Task: estimate the vdW-DF result for sodium silver chloride (NaAgCl₂) (No. 123).
Answer: computed smallest direct gap 3.362 eV

Task: estimate the PW91 result for cerium palladium silicide (CePd₂Si₂) (No. 139) (-2.4% biaxial strain in the (001) plane, other dimensions held).
Answer: computed electronic band gap 0.00 eV
In experiments on unstrained CePd2Si2 (I4/mmm), the band gap is 0 eV (a metal, no gap).

Task: estimate the DFT (PBE) result for C₃Si₂Ti (No. 156) (remark: doubtful: it includes the strain energy of another functional's geometry).
Answer: ΔEf 0.44 eV atom⁻¹

Q: What does GFN1-xTB (tight binding) give for lithium bismuth selenide (LiBi₆Se₈) (No. 148) (remark: without LO-TO splitting)?
A: The top zone-centre optical mode is 248 cm-1.

Task: estimate the DFT (PBEsol) result for Co₂GeS₂Se (No. 4) (+2.4% biaxial strain in the (010) plane, other dimensions held).
Answer: E_strained − E_unstrained 18.09 meV/atom and average in-plane stress (tensile positive) 8.324 GPa

Task: estimate the r2SCAN meta-GGA result for Pb₃SSe₂ (No. 71).
Answer: average volume per atom 28.5 Å³/atom

Q: What does DFT (PBEsol) give for cadmium manganese telluride (Cd₃MnTe₄) (No. 25) (+1.5% biaxial strain in the (001) plane)?
A: The directional harmonic mean hole mass ⟨1/mh*⟩⁻¹ is 0.274 m0, the largest local magnetic moment (spin contribution) is 4.114 μ_B, the E_strained − E_unstrained is 1.755 meV/atom and the average in-plane stress (tensile positive) is 0.564 GPa.

Task: estimate the PET-OMat-S (machine-learned potential) result for Hf2Ti2C3N (R-3m).
Answer: ΔEf -1.17 eV atom⁻¹

Q: What does PBEsol+SOC give for beta-MgPd₃?
A: The electronic DOS in a window of about ±0.2 eV centered on the Fermi energy is 1.003 states/eV per atom.

Q: What does r2SCAN meta-GGA give for Bi (No. 225) (remark: doubtful)?
A: The electronic DOS in a window of about ±0.2 eV centered on the Fermi energy is 0.712 states/eV per atom.

Q: What does HSE06 hybrid DFT give for GeMo₂PbTe₆ (No. 146) (+3% biaxial strain in the (0001) plane)?
A: The magnetization M is 0.43 μB per atom.

Q: What does PBE0 give for Pt₃S₂Se₄ (No. 12) (-2.4% biaxial strain in the (001) plane, other dimensions held)?
A: The computed electronic band gap is 0.64 eV.

Task: estimate the DFT (PBE) result for zirconium titanium palladium silicide (ZrTiPdSi₃) (No. 38) (remark: doubtful: it includes the strain energy of another functional's geometry).
Answer: ΔEf -0.52 eV atom⁻¹

Task: estimate the DFT (PBE) result for Mo₅Ag intermetallic (No. 10) (-1% uniaxial strain along [001]).
Answer: unit cell dimension a 2.707 Å, lattice parameter b 4.519 Å, cell length c 7.879 Å, D_calc 10.13 g/cm^3, average nearest-neighbor distance 2.683 Å and distance from silver to the closest atom in its first coordination shell 2.707 Å

Task: estimate the DFT (PBE) result for barium palladium oxide (Ba₄PdO₆) (No. 167).
Answer: directional harmonic mean hole mass ⟨1/mh*⟩⁻¹ 1.410 m0

Q: What does r2SCAN meta-GGA give for scandium aluminum indium nitride (Sc₄AlInN₆) (No. 12) (remark: doubtful: it includes the strain energy of another functional's geometry)?
A: The ΔEf is -1.63 eV atom⁻¹.

Q: What does DFT (PBE) give for ordered GaP₀.₂As₀.₈ (No. 82) (-1.5% biaxial strain in the (001) plane)?
A: The E_strained − E_unstrained is 3.767 meV/atom and the average in-plane stress (tensile positive) is -1.762 GPa.

Q: What does mBJ give for HgZnTe2 (P-4m2) (-3% uniaxial strain along [001])?
A: The computed electronic band gap is 0.96 eV.

Q: What does r2SCAN meta-GGA give for CHf₄N₂ (No. 119) (-2.25% uniaxial strain along [110], other dimensions held)?
A: The electronic DOS in a window of about ±0.2 eV centered on the Fermi energy is 0.512 states/eV per atom, the E_strained − E_unstrained is 8.107 meV/atom and the tension-positive uniaxial stress is -8.814 GPa.

Q: What does PET-MAD-S 1.6 (machine-learned potential) give for vanadium oxide (V₂O₃) (No. 166) (+1.6% biaxial strain in the (0001) plane, other dimensions held)?
A: The E_strained − E_unstrained is 11.63 meV/atom and the average in-plane stress (tensile positive) is 6.165 GPa.

Q: What does SevenNet-0 (machine-learned potential) give for strontium ruthenium tantalum oxide (Sr₂RuTaO₆) (No. 123) (+0.8% biaxial strain in the (001) plane)?
A: The average volume per atom is 13.3 Å³/atom.

Task: estimate the PW91 result for ScNbMo₂Fe₂ intermetallic (No. 44).
Answer: average volume per atom 15.4 Å³/atom

Task: estimate the PET-OMat-S (machine-learned potential) result for ordered Sn₀.₇₅Si₀.₂₅ (No. 156) (-2.25% uniaxial strain along [0001]).
Answer: average volume per atom 31.8 Å³/atom

Task: estimate the PET-OMat-S (machine-learned potential) result for GeNi₃Si₃Ti (No. 6) (+4.5% biaxial strain in the (001) plane, other dimensions held) (remark: doubtful: it relaxed to a cell whose proportions differ from the given one's by over 8%).
Answer: E_strained − E_unstrained 44.35 meV/atom and average in-plane stress (tensile positive) 10.36 GPa

Q: What does DFT (PBEsol) give for ordered Sc₀.₆In₀.₂Al₀.₂N (No. 160) (remark: doubtful: it includes the strain energy of another functional's geometry)?
A: The ΔEf is -1.43 eV atom⁻¹.

Q: What does SevenNet-0+D3(BJ) (machine-learned potential) give for ordered Mg₀.₂₅Hg₀.₇₅O (No. 6)?
A: The min. optical phonon freq. at Γ (imag. as negative) is 14.13 cm-1.

Q: What does DFT (PBEsol) give for L12 Pt₃Sc?
A: The compression modulus is 229 GPa.

Q: What does SevenNet-0 (machine-learned potential) give for CN₂Nb₄Si (No. 12) (+3% biaxial strain in the (001) plane)?
A: The average volume per atom is 13.7 Å³/atom.

Task: estimate the DFT (PBEsol) result for W₂Mo intermetallic (No. 69) (+1.5% uniaxial strain along [010]).
Answer: average volume per atom 15.7 Å³/atom

Task: estimate the DFT (PBEsol) result for HgZnS2 (R3m).
Answer: electron effective mass m* 0.06 m0

Task: estimate the DFT (PBEsol) result for ordered Mg₀.₅Zn₀.₅Se (No. 160).
Answer: ε(0) 8.8

Q: What does DFT (PBEsol) give for BP (No. 194)?
A: The electronic DOS in a window of about ±0.2 eV centered on the Fermi energy is 0.262 states/eV per atom, the Fermi velocity averaged over the Fermi surface is 10.46 10⁵ m/s and the energy relative to wurtzite is 1104 meV/atom.